DFT results

| formula | symmetry | system | method | calculated E_g [eV] | measured |
|---|---|---|---|---|---|
| tetragonal FePt2Ni | P4/mmm | -0.75% biaxial strain parallel to (001) | DFT-r2SCAN | 0.00 | - |
| tetragonal O | P42/mnm | - | SCAN0 | 5.46 | - |
| trigonal ZrMoSi2C4 | P3m1 | P3m1-ordered, unlike-pair fraction 20% | mBEEF | 0.00 | - |
| orthorhombic TlVF8 | Amm2 | with the lattice vectors of TlNbF8 | DFT-HSE06 | 3.17 | - |
| cubic CrSi | Pm-3m | - | DFT-HSE06 | 0.00 | CrSi (P213): band gap 0 eV (metallic, no gap) |
| CBr4 | Fdd2 | - | rev-vdW-DF2 | 2.47 | - |
| triclinic AgCdSbS4 | P1 | - | r2SCAN50 | 3.74 | - |
| tetragonal FePt5Zn4 | P4/mmm | - | rVV10 | 0.00 | - |
| tetragonal VZn5Ag2 | I4/mmm | - | DFT-HSE06 | 0.00 | - |
| tetragonal Cs2ReF2I4 | I4/mmm | - | DFT-r2SCAN | 1.16 | - |
| monoclinic KAuPSe3 | C2/m | +2.4% strain along the [100] axis, no transverse cell relaxation | DFT-r2SCAN | 1.33 | unstrained KAuPSe3 (C2/m): band gap 1.93 eV (powder, 295 K, diffuse reflectance absorption edge) |
| monoclinic Ca4PtAg | C2/c | +2.4% biaxial strain parallel to (001) | vdW-DF | 0.00 | - |
| orthorhombic-I HfO2 | Pbca | +4.5% shear strain between [001] and [010] | DFT-HSE06 | 5.99 | unstrained HfO2 (monoclinic, P21/c): band gap 5.8 eV |
| orthorhombic BaCr2O5 | Pmmn | +4.5% [001] uniaxial strain | DFT-HSE06 | 2.81 | - |
| monoclinic GeSi5 | P2/c | +1% biaxial strain parallel to (001) | DFT-HSE06 | 0.92 | - |
| rhombohedral La2Te2S | R-3m | +3% biaxial strain parallel to (0001) | TASK | 2.22 | - |
| orthorhombic Ag2SnSe2Te | Cmc21 | at 1 gigapascals | PBE0-1/3 | 2.12 | - |
| cubic Lu3S4 | I-43d | - | DFT-r2SCAN | 0.00 | - |
| Fe3Rh4Si | I4/mmm | - | DFT-HSE06 | 0.00 | - |
| tetragonal Fe5Pt2PdNi2 | P4/mmm | -1.2% biaxial strain parallel to (100) | DFT-r2SCAN | 0.00 | - |
| hexagonal Ti3Ru2In3 | P-62m | - | DFT-HSE06 | 0.00 | - |
| AlB2-type YB2 | - | - | DFT-HSE06 | 0.00 | band gap 0 eV (metallic, no gap) |
| hexagonal Ti4InPbN2 | P-6m2 | -1.2% biaxial strain parallel to (0001) | DFT-PBEsol | 0.00 | - |
| ZrSn3Se8 | P-3m1 | +2.25% shear strain between [11-20] and [0001] | r2SCAN+D3(BJ) | 0.39 | - |
| tetragonal In2SnF4 | I4/mmm | - | GW (G₀W₀@PBEsol) | 1.87 | - |
| monoclinic Pb2H2Cl4 | P21/c | - | DFT-r2SCAN | 1.11 | - |
| tetragonal Ir5CoAl4 | P4/mmm | +1% biaxial strain parallel to (001), zero out-of-plane strain | PBEsol+DMFT | 0.00 | - |
| rhombohedral Sc3InO6 | R3 | - | evGW0@r2SCAN | 5.98 | - |
| triclinic C4H8N3O4P | P1 | at 4.5 gigapascals | rVV10 | 3.12 | - |
| monoclinic Ta3NbO10 | Cm | at 4 gigapascals | GW (G₀W₀@PBEsol) | 3.28 | - |
| rhombohedral InGa5B2As8 | R3m | - | DFT-PBEsol | 0.00 | - |
| cubic TiMnIrRu | P-43m | - | HSE03 | 0.00 | - |